{"formula": "Ag2SiP2", "sg": "#122", "xc": "r2SCAN", "energy released on O2 uptake [eV per molecule]": 8.63, "gravimetric O2 uptake in the first step [%]": 10.5}
{"formula": "BiSrNa", "sg": "#216", "xc": "r²SCAN+rVV10", "volume per atom [A^3/atom]": 38.3}
{"formula": "CaMn4O8", "sg": "C2/m", "xc": "r²SCAN+U", "volume per atom [A^3/atom]": 13.1}
{"formula": "IBr", "sg": "#63", "xc": "r²SCAN+rVV10", "ρ_calc [g cm⁻³]": 4.71, "energy above the lowest-energy combination of other phases [meV per atom]": -21, "crystal binding energy relative to isolated atoms [eV atom⁻¹]": 1.54, "expt.": "IBr (orthorhombic, Cmc21): density 4.416 g/cm³ (279 K)"}
{"formula": "B2 TiN", "xc": "PBE", "volume per atom [A^3/atom]": 9.2, "expt.": "TiN (Fm-3m): volume 9.51 Å³/atom (diffraction)"}
{"formula": "AsF3", "sg": "#160", "xc": "r²SCAN+D4", "volume per atom [A^3/atom]": 16.5}
{"formula": "Nb4Ti5P", "sg": "#63", "case": "species: N2", "xc": "r2SCAN", "energy released on N2 uptake [eV per molecule]": 8.75, "gravimetric N2 uptake in the first step [%]": 2.2}
{"formula": "AlTcSi", "sg": "#43", "xc": "r2SCAN", "formation enthalpy [eV atom⁻¹]": -0.63}